{"formula": "InSnCrF6", "sg": "P3", "xc": "rVV10", "electron band mass [m0]": 1.16}
{"formula": "Hf2CoCu3Al2", "sg": "P3m1", "case": "+1.6% uniaxial strain along [11-20]", "xc": "r²SCAN", "cell volume per atom [Å³ per atom]": 14.9}
{"formula": "Hf2RuPdP2", "sg": "Pmm2", "xc": "HSE06", "energy relative to the I-42d ordering [meV atom⁻¹]": 3.127}
{"formula": "TaNiGe", "sg": "Pnma", "xc": "r²SCAN", "a [Å]": 6.268, "b lattice parameter [Å]": 3.744, "c-axis lattice parameter [Å]": 7.156, "density [g/cm³]": 12.35, "average distance from each atom to its closest neighbor [Å]": 2.443, "shortest interatomic distance involving Ni [Å]": 2.324}
{"formula": "Ce2ZrO6", "sg": "P-3m1", "xc": "optB86b-vdW", "remark": "doubtful: it includes the strain energy of another functional's geometry", "heat of formation [eV atom⁻¹]": -3.65}
{"formula": "MnRuCo3Ni3", "sg": "Amm2", "xc": "PBEsol", "magnetic moment per atom [μ_B/atom]": 1.00}
{"formula": "CuAuAgIn", "sg": "F-43m", "xc": "PBEsol", "heat of formation [eV atom⁻¹]": -0.04}
{"formula": "Hf5TaAg2", "sg": "P-4m2", "case": "-1.2% uniaxial strain along [001]", "xc": "PET-MAD-S 1.6 (machine-learned potential)", "cell volume per atom [Å³ per atom]": 19.6}
{"formula": "Ba2BiNbO6", "sg": "C2/m", "xc": "MACE-MPA-0 (machine-learned potential)", "bulk modulus B [GPa]": 126}
{"formula": "cadmium iodide", "case": "2D sheet", "xc": "LDA", "electron band mass [m0]": 0.42}
{"formula": "RbK2Cu3P2", "sg": "R-3m", "case": "+2.25% uniaxial strain along [11-20]", "xc": "HSE06", "theoretical smallest direct gap [eV]": 2.045, "E_strain [meV atom⁻¹]": 0.963, "uniaxial stress (tension positive) [GPa]": 0.551}
{"formula": "Zn3STe2", "sg": "I2_12_12_1", "xc": "PET-OMat-S (machine-learned potential)", "transverse elastic wave velocity in the polycrystal [km/s]": 2.182, "θD from the mean sound velocity [K]": 252.2}
{"formula": "ZrAuSn", "sg": "P63/mmc", "xc": "r²SCAN", "cell volume per atom [Å³ per atom]": 20.5}
{"formula": "FePd3", "sg": "P4/mmm", "xc": "LDA (VWN)", "magnetic moment per atom [μ_B/atom]": 0.00, "observed": "FePd3 (Pm-3m): saturation moment per atom 1.1 μB (magnetic induction)"}
{"formula": "ZrAuIn", "sg": "P-42m", "xc": "r²SCAN", "heat of formation [eV atom⁻¹]": -0.37}
{"formula": "AlGa4NP4", "sg": "P1", "case": "-2.4% biaxial strain in the (001) plane", "xc": "DD-RSH-CAM", "theoretical VBM–CBM gap [eV]": 2.12}
{"formula": "CdGd3O", "sg": "R-3m", "case": "-3% uniaxial strain along [0001], other dimensions held", "xc": "r²SCAN", "mean density of states in a window of roughly ±0.4 eV centred on EF [states/eV per atom]": 0.628, "largest local spin magnetic moment μ_spin [Bohr magnetons]": 7.091, "E_strain [meV atom⁻¹]": 9.033, "uniaxial stress (tension positive) [GPa]": -4.412}
{"formula": "Ga7AlN8", "sg": "Cm", "case": "at 2 GPa", "xc": "PBEsol", "cell volume per atom [Å³ per atom]": 11.1}
{"formula": "HfCoCu4", "sg": "F-43m", "xc": "HSE06", "theoretical VBM–CBM gap [eV]": 0.00}
{"formula": "SrMg2Hg6", "sg": "Immm", "case": "+1.2% biaxial strain in the (001) plane", "xc": "HSE06", "mean density of states in a window of roughly ±0.2 eV centred on EF [states/eV per atom]": 0.307, "E_strain [meV atom⁻¹]": 1.257, "half-trace of the in-plane stress tensor (compression negative) [GPa]": 0.676}
{"formula": "WCu6Al5", "sg": "Cmmm", "xc": "PET-MAD-S 1.6 (machine-learned potential)", "heat of formation [eV atom⁻¹]": -0.07}
{"formula": "LaSn", "sg": "Pm-3m", "xc": "r²SCAN", "density [g/cm³]": 6.822, "average distance from each atom to its closest neighbor [Å]": 3.441, "a [Å]": 3.973, "average Sn-site bond length (8 nearest neighbors) [Å]": 3.441}
{"formula": "V6MoMn", "sg": "Cmmm", "xc": "r²SCAN", "mean density of states in a window of roughly ±0.2 eV centred on EF [states/eV per atom]": 1.077}
{"formula": "PbGeS2O8", "sg": "R-3m", "xc": "MACE-MPA-0 (machine-learned potential)", "cell volume per atom [Å³ per atom]": 12.9}